Calculated properties

| compound | symmetry | system | method | mean electron effective mass [electron masses] | expt. |
|---|---|---|---|---|---|
| B2CS | R3m, rhombohedral | at 4.5 GPa | DFT-LDA | 0.36 | - |
| CdSiCS | P3m1, trigonal | -1.5% uniaxial strain along [0001] | DFT (PBEsol) | 0.32 | - |
| CaCu2O4 | I41/a, tetragonal | -1.5% biaxial strain in the (001) plane | DFT (PBEsol) | 2.68 | - |
| MgZn6O7 | C2/m, monoclinic | +2.4% uniaxial strain along [010], other dimensions held | r2SCAN meta-GGA | 0.23 | - |
| hexagonal ZnS | - | - | DFT (PBEsol) | 0.17 | electron mass 0.28 m_e (experimental value quoted from Madelung's 1992 compilation) |
| Ba2ZrPbO6 | Fm-3m | - | DFT (PBEsol) | 0.36 | - |
| ordered Li3OCl0.5Br0.5 | P4/mmm, tetragonal | +1% biaxial strain in the (001) plane | DFT-LDA | 0.41 | - |
| SnBiSbTe4 | - | sheet, -1.5% biaxial strain in its plane | WC | 0.10 | - |